Calculated properties

At the HSE06 level, the (11-20) surface of RbZnP [P-6m2] (10.1 Å film) shows a calculated band gap of 1.81 eV. According to HSE06, ordered Mg0.5Hg0.5Te0.25Se0.75 [Pm] has a calculated band gap of 1.31 eV. According to HSE06, Pt5Pd [P2/m] has a calculated band gap of 0.00 eV. At the PBEsol level, the (110) surface of anatase-type ZrO2 [I41/amd] (4.2 Å film) shows a calculated band gap of 2.74 eV. Measurements on bulk ZrO2 (P21/c) find a band gap of 5.5 eV. According to MS-PBEl, ordered Ga0.25Al0.75As0.75Sb0.25 [P3m1] has a calculated band gap of 0.43 eV. According to HSE06, the Bi1 N1 Sr3 (11-20) surface [P63/mmc] (slab thickness = 7.2 Å) has a calculated band gap of 0.16 eV. Experimentally, bulk Bi1 N1 Sr3 (Pm-3m) has a band gap of 0.89 eV (powder, diffuse reflectance). According to HISS, a (10-10) film of Hf6CuTe2 (about 13 Å thick (on the ordered crystal's own axes), with Zr for the outermost Hf) has a calculated band gap of 0.00 eV. At the HSE06 level, the In1 Ru2 Ta1 (110) surface [P4/mmm] (slab thickness = 4.5 Å) shows a calculated band gap of 0.00 eV. According to HSE06, the Co2 Pt1 Si2 (100) surface [P4/mbm] (slab thickness = 9.9 Å) has a calculated band gap of 0.00 eV. At the r2SCAN+D3(BJ) level, the ordered InP0.2As0.8 (010) surface [Imm2] (slab thickness = 10.7 Å) shows a calculated band gap of 1.07 eV. According to r2SCAN, a (100)-oriented slab of In1 Zn1 Zr2 (~11 Å slab cut parallel to {110} of the tetragonal parent structure, with Sn occupying the outermost In sites) has a calculated band gap of 0.00 eV. At the HSE06 level, the Ga2 Mg1 Pt2 Zn2 (11-20) surface [R-3m] (slab thickness = 4.3 Å) shows a calculated band gap of 0.00 eV. At the HSEsol+SOC level, Mo1 Nb1 W2 [Fm-3m] shows a calculated band gap of 0.00 eV. At the PBEsol level, Nb2 Ru1 [Fmmm] shows a calculated band gap of 0.00 eV. At the PBEsol+DMFT level, the wolframite-type NiMoO4 (001) surface [P2/c] (slab thickness = 7.3 Å) (remark: not the ground state) shows a calculated band gap of 2.23 eV. In the lab, bulk NiMoO4 (P2/c) shows a band gap of 1.7 eV (polycrystal, 295 K, optical reflectance edge). According to r2SCAN+SOC, the (100) surface of HfTiZnGa [I-4m2] (4.1 Å film) has a calculated band gap of 0.00 eV. According to HSE06, a (100) film of La2Rh2Pd (about 9 Å thick (on the ordered crystal's own axes), with Lu for the outermost La) has a calculated band gap of 0.00 eV. At the HSE06 level, the Au1 O1 (001) surface [C2/c] (slab thickness = 5.1 Å) shows a calculated band gap of 0.77 eV. At the MS-PBEl level, As2 Mo1 Ta1 [P-3m1] shows a calculated band gap of 0.00 eV. At the HSEsol level, Ag3 Ca2 Mg1 [P-3m1] shows a calculated band gap of 0.00 eV. According to HSE06, the (110) surface of V8Ir [I4/mmm] (18.8 Å film) has a calculated band gap of 0.00 eV. According to PBEsol, the Ba2 H3 I1 (11-20) surface [P-3m1] (slab thickness = 6.7 Å) has a calculated band gap of 2.44 eV. At the r2SCAN level, Ni6 Rh1 Zr2 [C2/m] shows a calculated band gap of 0.00 eV. According to HSE06, Al1 As3 Ga4 In1 N3 [P3] has a calculated band gap of 0.00 eV.